Calculated properties

Q: What does rSCAN give for RhTiHf2 in P4/mmm?
A: The mean atomic volume is 18.2 Å^3/atom.

Task: estimate the vdW-DF3-opt2 result for CrB-type VB.
Answer: mean atomic volume 9.0 Å^3/atom
In the lab, VB (Cmcm) shows a volume of 9.16 Å³/atom (295 K, diffraction).

Q: What does SevenNet-l3i5 (machine-learned potential) give for RuIr5 in Cmmm?
A: The mean atomic volume is 14.4 Å^3/atom.

Q: What does HSE12s give for NbCoGa2 in P4/mmm (-2% uniaxial strain along [100]) (remark: doubtful)?
A: The mean atomic volume is 14.9 Å^3/atom.

Task: estimate the DFT-r2SCAN result for GaSc2N3 in C2/m.
Answer: mean atomic volume 10.8 Å^3/atom

Task: estimate the DFT-HSE06 result for CuAlBaAs2 in I-4m2.
Answer: mean atomic volume 22.2 Å^3/atom

Q: What does BEEF-vdW give for ordered Hf1.5Ti1.5MoGa2 in C2/m?
A: The mean atomic volume is 17.2 Å^3/atom.

Task: estimate the r²SCAN+rVV10 result for GeO in P4/nmm.
Answer: mean atomic volume 14.1 Å^3/atom

Q: What does r²SCAN+SOC give for RbIF in I4/mmm?
A: The mean atomic volume is 30.5 Å^3/atom.

Q: What does PET-OMat-S (machine-learned potential) give for InTiSc in Cmcm?
A: The mean atomic volume is 21.1 Å^3/atom.

Task: estimate the PET-MAD-S 1.6 (machine-learned potential) result for Pb3CdRh2 in Fmmm.
Answer: mean atomic volume 23.5 Å^3/atom

Q: What does rev-vdW-DF2 give for W8MoTa in P-1?
A: The mean atomic volume is 16.0 Å^3/atom.